## CuIn$_{2}$ [Fm$\bar{3}$m, no. 225], +0.8% uniaxial strain along [001]
LDA results
remark: without LO-TO splitting
highest-frequency Γ mode without LO–TO splitting: 164 1/cm

## AlAsGaSb [P3m1, no. 156]
MACE-MPA-0 (machine-learned potential) results
remark: without LO-TO splitting
highest-frequency Γ mode without LO–TO splitting: 316 1/cm

## AgAlCu [Imma, no. 74]
PET-MAD-S 1.6 (machine-learned potential) results
remark: without LO-TO splitting
highest-frequency Γ mode without LO–TO splitting: 325 1/cm

## GeSi [P$\bar{6}$m2, no. 187], -1.6% biaxial strain in the (0001) plane
r²SCAN results
remark: without LO-TO splitting
highest-frequency Γ mode without LO–TO splitting: 476 1/cm
experimental value: Si0.5Ge0.5 (diamond-type random alloy, Fd-3m): highest zone-centre phonon = 490 cm⁻¹ (film, 300 K, Raman scattering)

## Ge$_{2}$Sc$_{2}$Te$_{5}$ [P$\bar{3}$m1, no. 164], +1.2% biaxial strain in the (0001) plane
rVV10 results
remark: without LO-TO splitting
highest-frequency Γ mode without LO–TO splitting: 220 1/cm

## Mg$_{2}$SSe [R$\bar{3}$m, no. 166], +2.4% biaxial strain in the (11-20) plane
PET-OMat-S (machine-learned potential) results
remark: without LO-TO splitting
highest-frequency Γ mode without LO–TO splitting: 329 1/cm

## CdTe (cadmium(II) telluride)
r²SCAN+rVV10 results
remark: without LO-TO splitting
highest-frequency Γ mode without LO–TO splitting: 141 1/cm
experimental value: highest zone-centre phonon = 141 cm⁻¹ (Raman scattering)

## CaHCl (calcium hydride chloride) [P6$_{3}$/mmc, no. 194]
PBE results
remark: without LO-TO splitting
highest-frequency Γ mode without LO–TO splitting: 1036 1/cm

## O$_{6}$Pb$_{2}$SnTi [Fm$\bar{3}$m, no. 225]
MACE-MPA-0 (machine-learned potential) results
remark: without LO-TO splitting
highest-frequency Γ mode without LO–TO splitting: 746 1/cm

## cubic Laves phase MgZn$_{2}$
SevenNet-0 (machine-learned potential) results
remark: without LO-TO splitting
highest-frequency Γ mode without LO–TO splitting: 258 1/cm

## GeSSe [P$\bar{3}$m1, no. 164]
PBE+D3(BJ) results
remark: without LO-TO splitting
highest-frequency Γ mode without LO–TO splitting: 375 1/cm

## MoSi2-type Al$_{2}$Os, +0.8% biaxial strain in the (001) plane
PBE results
remark: without LO-TO splitting
highest-frequency Γ mode without LO–TO splitting: 453 1/cm